Calculated properties

Calculations on 3R-TaSe$_{2}$ (space group R3m) with HSE06+D3(BJ) yield a V/N of 20.4 Å^3/atom. When TaSe2 (P63/mmc) is measured, the volume is 21.75 Å³/atom (diffraction).

Calculations on triclinic Mg$_{2}$Zn$_{4}$Se$_{4}$STe (space group P1) with WC yield a theoretical energy band gap of 1.58 eV.

With DFT (PBEsol), we obtain for rhombohedral Cs$_{2}$Na$_{2}$HgAs$_{2}$ (space group R$\bar{3}$m) (remark: without LO-TO splitting) a highest optical phonon frequency at Γ of 238 cm⁻¹.

With r²SCAN+SOC, we obtain for tetragonal LaZrPd$_{2}$ (space group P4/mmm) a N(E) within ~0.2 eV of E$_{F}$ of 0.894 states/eV per atom.

Calculations on trigonal NiSe$_{2}$ (space group P$\bar{3}$m1) (-2.4% biaxial strain in the (0001) plane) with HSE06+D3(BJ) (remark: without LO-TO splitting) yield a highest optical phonon frequency at Γ of 315 cm⁻¹.

With vdW-DF, we obtain for ZrO2 (space group P42/nmc) (-2% biaxial strain in the (100) plane) a theoretical E$_{g}$^dir of 4.025 eV. Measurements on ZrO2 (tetragonal, P42/nmc) find a smallest direct gap of 5.87 eV (film, nanostructure, 5 nm layers in Al2O3 nanolaminate, Al2O3 absorption subtracted, optical transmission and reflection).

With DFT (PBEsol), we obtain for dolomite-type BaB$_{2}$SnO$_{6}$ (remark: without LO-TO splitting) a highest optical phonon frequency at Γ of 1222 cm⁻¹.

Calculations on triclinic CaAl$_{2}$SeTe$_{3}$ (space group P1) with DFT-LDA (remark: doubtful) yield an effective mass of electrons of 0.54 m_0.

With DFT (PBEsol), we obtain for NbMoCr2C2 (space group P4mm) a N(E) within ~0.4 eV of E$_{F}$ of 0.652 states/eV per atom.

With DFT (PBEsol), we obtain for trigonal BaSrSeSO$_{8}$ (space group P3m1) (+1% biaxial strain in the (10-10) plane) a V/N of 17.8 Å^3/atom.

Calculations on NaLaZrO4 (space group P4/nmm) with TASK yield an effective mass of electrons of 1.09 m_0.

With PET-OMAD-S (machine-learned potential), we obtain for tetragonal NaAgS (space group P4/nmm) a V/N of 19.2 Å^3/atom.

With HSE06 hybrid DFT, we obtain for Cd2SeTe (space group P3m1) a V/N of 32.1 Å^3/atom.

With HSE06 hybrid DFT, we obtain for rhombohedral Ca$_{2}$Rh$_{3}$Li (space group R$\bar{3}$m) a V/N of 18.0 Å^3/atom.

With TASK, we obtain for Pb4Se3Te (space group Pmmm) a theoretical E$_{g}$^dir of 1.151 eV.

With DFT (PBEsol), we obtain for monoclinic Ge$_{2}$BiSbS$_{5}$ (space group Cm) (on the lattice of Ge2BiSbSe5) a minimum optical phonon frequency ω$_{min}$ at the Γ point (imaginary modes negative) of -97.98 cm⁻¹.